formula & symmetry & system & method & remark & result & measured \\
\hline
C54 TiSi2 & Fddd & - & PET-MAD-S 1.6 (machine-learned potential) & - & volume 14 Å³ per atom & volume 14.14 Å³/atom (diffraction) \\
Ti$_{3}$Cu$_{2}$Al$_{2}$ & I4mm & (001) in-plane biaxial strain of -4.5%, no out-of-plane cell relaxation & MACE-MPA-0 (machine-learned potential) & - & energy relative to the unstrained cell 56.90 meV/atom; mean in-plane stress, positive in tension -15.25 GPa & - \\
CrFePd$_{2}$P$_{2}$ & P$\bar{6}$2m & in the CrFeNi$_{2}$P$_{2}$ lattice & DFT-PBE & - & net moment 0.6 μB per atom & - \\
HfCoIr$_{2}$Si$_{4}$ & Pm & (001) in-plane biaxial strain of +3%, no out-of-plane cell relaxation & PET-MAD-S 1.6 (machine-learned potential) & - & energy relative to the unstrained cell 28.93 meV/atom; mean in-plane stress, positive in tension 10.12 GPa & - \\
In$_{2}$O$_{2}$BrI & P4mm & - & PBE+D3 & - & energy of formation -1.2 eV per atom & - \\
chalcopyrite CdGeP2 & I-42d & +0.75% uniaxial strain along [100] & PET-MAD-S 1.6+D3(BJ) (machine-learned potential) & - & energy relative to the unstrained cell 0.230 meV/atom; uniaxial stress, positive in tension 0.472 GPa & - \\
NiFeSb & F-43m & - & DFT-PBEsol & not the ground state & theoretical band gap 0.0 eV & - \\
Nb$_{2}$O$_{5}$ & P2$_{1}$/m & uniaxial ε_[100] = +2.4%, ε$_{⊥}$ = 0 & HSE06@PBE & - & theoretical band gap 4.6 eV & unstrained Nb2O5 (phase not stated): band gap 3.48 eV \\
TaNb$_{2}$W$_{4}$Al & P4/mmm & - & SCAN & - & density of states within about 0.2 eV of the Fermi level 0.794 states/eV per atom & - \\
GeHf2C2Sn & Imm2 & - & PET-MAD-S 1.6 (machine-learned potential) & - & lowest optical phonon at the zone centre (negative if imaginary) 62.73 cm⁻¹ & - \\
Ge$_{2}$SiN$_{4}$ & Cc & under biaxial strain of -1.2% in the (001) plane & DFT-PBEsol & - & longest distance from Ge to its first shell of neighbours 1.867 Å; strain normal to the (001) plane 0.738 % & - \\
Zr$_{3}$TiO$_{8}$ & P$\bar{4}$m2 & 2 GPa & DFT-PBEsol & - & volume 11 Å³ per atom & - \\